{"formula": "PbCd2SeTe2", "sg": "Cm, No. 8", "xc": "PBEsol", "remark": "without LO-TO splitting", "highest zone-center phonon [cm-1]": 180}
{"formula": "orthorhombic germanium monotelluride", "measured": "GeTe (rhombohedral, R3m): highest zone-centre phonon 122 cm⁻¹ (A1 mode, Raman)", "xc": "r²SCAN+rVV10", "remark": "doubtful: a label or description may not fit the structure that was computed; without LO-TO splitting", "highest zone-center phonon [cm-1]": 155}
{"formula": "Pt6Ge2Si", "sg": "P-62m, No. 189", "xc": "MACE-MPA-0 (machine-learned potential)", "remark": "without LO-TO splitting", "highest zone-center phonon [cm-1]": 296}
{"formula": "CuTeF6", "sg": "Fm-3m", "xc": "SevenNet-0 (machine-learned potential)", "remark": "without LO-TO splitting", "highest zone-center phonon [cm-1]": 443}
{"formula": "rutile stannic oxide", "sg": "P42/mnm, No. 136", "case": "P = 4.5 GPa", "measured": "SnO2 (rutile, P42/mnm) at ambient pressure: highest zone-centre phonon 782 cm⁻¹ (single crystal, B2g)", "xc": "MACE-MPA-0 (machine-learned potential)", "remark": "without LO-TO splitting", "highest zone-center phonon [cm-1]": 737}
{"formula": "Mo2S2SeTe", "sg": "Cm, No. 8", "case": "(100) in-plane biaxial strain of +2%", "xc": "rVV10", "remark": "without LO-TO splitting", "highest zone-center phonon [cm-1]": 393}
{"formula": "CaBiO3", "sg": "R3, No. 146", "case": "P = 10 GPa", "xc": "PBEsol", "remark": "without LO-TO splitting", "highest zone-center phonon [cm-1]": 634}
{"formula": "LuCuGe", "sg": "P63/mmc, No. 194", "case": "constrained to the LuCuSi lattice", "xc": "PET-OMAD-S (machine-learned potential)", "remark": "without LO-TO splitting", "highest zone-center phonon [cm-1]": 267}
{"formula": "In4P3Sb", "sg": "Amm2, No. 38", "xc": "GFN1-xTB (tight binding)", "remark": "without LO-TO splitting", "highest zone-center phonon [cm-1]": 328}
{"formula": "Cu2ZnSnS4", "sg": "I-4", "measured": "highest zone-centre phonon 352 cm⁻¹ (single crystal, polarised Raman scattering)", "xc": "PBEsol", "remark": "without LO-TO splitting", "highest zone-center phonon [cm-1]": 339}
{"formula": "Ag2SiS3", "sg": "Cc", "xc": "HSE06", "remark": "without LO-TO splitting", "highest zone-center phonon [cm-1]": 583}
{"formula": "CdHgZn2Se4", "sg": "P3m1, No. 156", "case": "P = 4 GPa", "xc": "PBEsol", "remark": "without LO-TO splitting", "highest zone-center phonon [cm-1]": 245}
{"formula": "SeOF2", "sg": "P1", "case": "at 1 GPa", "xc": "LDA", "remark": "without LO-TO splitting", "highest zone-center phonon [cm-1]": 853}
{"formula": "Hf3TiC2Ge2", "sg": "P3m1, No. 156", "xc": "PBEsol", "remark": "without LO-TO splitting", "highest zone-center phonon [cm-1]": 615}
{"formula": "Sr6Bi3IBr2", "sg": "C2/m, No. 12", "case": "(001) in-plane biaxial strain of +1.5%", "xc": "MACE-MPA-0 (machine-learned potential)", "remark": "without LO-TO splitting", "highest zone-center phonon [cm-1]": 118}
{"formula": "TiPtCu", "sg": "P4/nmm, No. 129", "xc": "PET-MAD-S 1.6 (machine-learned potential)", "remark": "without LO-TO splitting", "highest zone-center phonon [cm-1]": 269}
{"formula": "CsAgAsCl6", "sg": "C2, No. 5", "xc": "PET-OMAD-S (machine-learned potential)", "remark": "without LO-TO splitting", "highest zone-center phonon [cm-1]": 274}
{"formula": "Na2PbGeSe4", "sg": "Cm, No. 8", "xc": "r2SCAN", "remark": "without LO-TO splitting", "highest zone-center phonon [cm-1]": 272}
{"formula": "CaLuSeS", "sg": "R3m, No. 160", "xc": "optB88-vdW", "remark": "without LO-TO splitting", "highest zone-center phonon [cm-1]": 278}
{"formula": "Y3RhZn2", "sg": "P4/mmm", "xc": "HSE06", "remark": "without LO-TO splitting", "highest zone-center phonon [cm-1]": 178}
{"formula": "Bi3O4Br", "sg": "P4/mmm", "xc": "PBEsol", "remark": "without LO-TO splitting", "highest zone-center phonon [cm-1]": 488}
{"formula": "elemental selenium", "sg": "C2/m, No. 12", "case": "P = 3 GPa", "measured": "Se (trigonal, P3121) at ambient pressure: highest zone-centre phonon 237 cm⁻¹ (A1 mode, Raman scattering)", "xc": "PET-OMat-S+D3(BJ) (machine-learned potential)", "remark": "without LO-TO splitting", "highest zone-center phonon [cm-1]": 347}
{"formula": "LaPdGe2Si", "sg": "I4mm", "case": "-2% biaxial strain in the (100) plane", "xc": "MACE-MPA-0 (machine-learned potential)", "remark": "without LO-TO splitting", "highest zone-center phonon [cm-1]": 319}
{"formula": "phosphorus(V) fluoride", "sg": "P63/mmc, No. 194", "case": "P = 1.5 GPa", "xc": "HSE06+D3", "remark": "without LO-TO splitting", "highest zone-center phonon [cm-1]": 1014}
{"formula": "AsTe2", "sg": "C2/m, No. 12", "case": "+1.5% [001]/[010] shear strain", "xc": "r2SCAN", "remark": "without LO-TO splitting", "highest zone-center phonon [cm-1]": 204}
{"formula": "TiAs2O6F2", "sg": "P-3, No. 147", "case": "constrained to the TiP2O6F2 lattice", "xc": "rVV10", "remark": "without LO-TO splitting", "highest zone-center phonon [cm-1]": 896}
{"formula": "SnSi2Ge2", "sg": "Cm", "xc": "HSE06", "remark": "without LO-TO splitting", "highest zone-center phonon [cm-1]": 409}
{"formula": "In2GaSb2As", "sg": "P3m1, No. 156", "xc": "r2SCAN", "remark": "without LO-TO splitting", "highest zone-center phonon [cm-1]": 241}
{"formula": "ScAl2Si2", "sg": "P-3m1, No. 164", "xc": "LDA", "remark": "without LO-TO splitting", "highest zone-center phonon [cm-1]": 400}
{"formula": "SrAg4Sb2", "sg": "R-3m, No. 166", "xc": "PET-OMat-S (machine-learned potential)", "remark": "without LO-TO splitting", "highest zone-center phonon [cm-1]": 134}
{"formula": "LuCo2Ge2", "sg": "I4/mmm, No. 139", "case": "[001] axis strained uniaxially by -3%", "xc": "HISS", "remark": "without LO-TO splitting", "highest zone-center phonon [cm-1]": 341}
{"formula": "Sr3AsBi", "sg": "Pmmn", "xc": "PBEsol", "remark": "without LO-TO splitting", "highest zone-center phonon [cm-1]": 162}